## monoclinic Zr2Ta2WRe (C2/m)
SevenNet-l3i5 (machine-learned potential) results
remark: without LO-TO splitting
top optical phonon: 223 cm-1

## orthorhombic HAlO2 (Cmc21)
r2SCAN+D3(BJ) results
remark: doubtful: it includes the strain energy of another functional's geometry
energy of formation: -2.57 eV/atom
experiment: formation enthalpy = -995.3 kJ/mol, or -2.579 eV/atom (powder, high-temperature oxide-melt calorimetry)